Computed values

formula  space group  case  observed  theory  remark  result
ordered Ga₀.₂Al₀.₈N  I4̄, tetragonal  at p = 2.5 GPa  -  DFT-r2SCAN  -  relative change in volume ΔV/V0 -1.163 %
CCl₄  I4̄2m, tetragonal  -  -  DD-r2SCANH  -  computed direct gap Eg,dir 8.800 eV
ZrTiAg  P4/nmm  -  -  DFT-r2SCAN  -  ΔHf -0.07 eV per atom
VRh intermetallic  Cmmm, orthorhombic  -  VRh (P4/mmm): volume 13.58 Å³/atom (diffraction)  DFT-r2SCAN  -  V/N 13.4 Å³/atom
SrAuNiZn intermetallic  R3m, rhombohedral  -  -  DFT-PBEsol  -  bulk modulus B0 64 GPa
Ti₂ZrMo₂ intermetallic  R3̄m, rhombohedral  -  -  DFT-PBEsol  without LO-TO splitting  ω_max(Γ) 226 1/cm
ordered Ge₀.₅Si₀.₅C  P4̄m2, tetragonal  -  -  DFT-PBEsol  -  total (electronic + ionic) dielectric constant 10.8
RbAgCaH4  I4mm  on the lattice of RbKCaH4  -  GW (G0W0@HSE06)  -  computed direct gap Eg,dir 4.235 eV